Simulation summary

Calculations on AlLaPd (C2/m, No. 12) with PBEsol yield an elastic-constant Debye temperature TD of 260.9 K.
With PBEsol, we obtain for CuAu-I-type MnPt (remark: doubtful: the run may have ended in a false, metastable or unconverged electronic or spin state) a V/N of 14.0 Å³ per atom. Experiment gives it a volume of 14.66 Å³/atom (diffraction).
With HSE06, we obtain for Al3Co3Nb2 (P4mm, No. 99) a computed electronic band gap of 0.00 eV.
With r2SCAN, we obtain for CaGaPbPt2 (P4/nmm, No. 129) an electronic density of states near the Fermi level (within about 0.2 eV) of 0.479 states/eV per atom.
Calculations on Tl2SeCl4Br2 (I4/mmm) (-3% biaxial strain in the (001) plane) with r2SCAN yield a V/N of 27.6 Å³ per atom.
Calculations on Al2Ni3Rh3 (Pmmm, No. 47) with LDA yield a formation enthalpy of -0.47 eV/atom.
Calculations on PbSb2O6-type NiO6Sb2 (under 4.5 GPa pressure) with r2SCAN yield an a-axis length of 5.142 Å, a c of 4.341 Å, a density of 6.652 g/cc, a ⟨dNN⟩ of 1.997 Å, a smallest first-neighbour distance of nickel of 2.106 Å and a first-shell Ni bond distance (max.) of 2.106 Å. Experiment gives NiO6Sb2 (P-31m) at ambient pressure a = 5.076, c = 4.533 Å (powder XRD).
With r2SCAN, we obtain for F6PtTl2 (P-3m1, No. 164) (-1.5% axial strain in the [1-100] direction) an a-axis length of 5.899 Å, a c of 4.761 Å, a density of 8.222 g/cc, a ⟨dNN⟩ of 2.162 Å, a smallest first-neighbour distance of thallium of 2.869 Å and a first-shell Tl bond distance (max.) of 3.045 Å.
With PBEsol, we obtain for AgLi2LaBi2 (P-3m1) (on the lattice of NaLi2LaBi2) (remark: doubtful: the gap is so narrow that the bands may be crossed or inverted) a computed direct gap Eg,dir of 0.460 eV.
Calculations on ZrTaGeSn (P3m1) with PET-MAD-S 1.6 (machine-learned potential) yield a lowest Γ-point phonon frequency excluding acoustic modes (imaginary reported as negative) of 42.14 cm-1.
With HISS, we obtain for HfZr2VTe8 (P2/m) a computed electronic band gap of 0.00 eV.
With AM05, we obtain for Au2NiPd3Sn8 (Pm, No. 6) a computed electronic band gap of 0.00 eV.
With HSE06, we obtain for InAl4Sb2As3 (I-4m2) a computed direct gap Eg,dir of 1.364 eV, a hole eff. mass (directional harmonic avg.) of 0.203 mₑ, a Voigt–Reuss–Hill shear modulus of 36.21 GPa, a Hill Young's modulus EH of 91.23 GPa, an elastic stiffness coefficient c11 of 118.5 GPa and an elastic stiffness coefficient c12 of 25.00 GPa.
With r2SCAN, we obtain for IrPtSr2 (R3m, No. 160) a formation enthalpy of -0.54 eV/atom.
Calculations on LaCo2P (Cmmm) with PBEsol yield a magnetization M of 0.04 Bohr magnetons per atom.
With r2SCAN, we obtain for Cu2GaPtSc4 (R-3m, No. 166) an elastic stiffness coefficient c33 of 192.2 GPa, an elastic stiffness coefficient c44 of 44.60 GPa, a VRH Poisson's ratio of 0.308, a longitudinal acoustic velocity (polycrystalline average) of 4.979 km/s, an aggregate shear-wave velocity VS of 2.621 km/s and an elastic-constant Debye temperature TD of 335.6 K.
Calculations on HfLaNO2 (Pmma, No. 51) with r2SCAN yield a density of 8.623 g/cc, a ⟨dNN⟩ of 2.149 Å, an a-axis length of 5.924 Å, a b of 3.973 Å, a c of 5.947 Å and a mean distance d_avg of the 6 nearest atoms from the Hf site of 2.077 Å.
With r2SCAN+SOC, we obtain for Zr5Al2C3 (R-3m) (remark: doubtful: it includes the strain energy of another functional's geometry) a formation enthalpy of -0.85 eV/atom.
Calculations on Nb5Ni (Cmmm, No. 65) (+2% axial strain along [001] at fixed cross-section) with PBEsol yield an electronic density of states near the Fermi level (within about 0.2 eV) of 1.019 states/eV per atom, a strain energy of 4.732 meV/atom and a uniaxial stress (+ tensile, − compressive) of 5.280 GPa.
With r2SCAN, we obtain for AlFe2GaIr2Ti2 (P-4m2, No. 115) a V/N of 13.2 Å³ per atom.
Calculations on AlHf7N2 (Fm-3m, No. 225) with BLYP yield a computed electronic band gap of 0.00 eV.
With MACE-MPA-0 (machine-learned potential), we obtain for ZrSiO4 (Cmmm) a V/N of 10.6 Å³ per atom. Experiment gives ZrSiO4 (I41/amd) a volume of 10.94 Å³/atom (diffraction).
Calculations on BaZrO3 (I4/mcm) (+2.25% shear strain between [110] and [001]) with DD-PBE0 yield a computed electronic band gap of 4.97 eV. As measured, unstrained BaZrO3 (cubic perovskite, Pm-3m) has a band gap of 5.3 eV.
With PBEsol, we obtain for Al3Ca2MgNi4 (P-4m2, No. 115) a formation enthalpy of -0.32 eV/atom.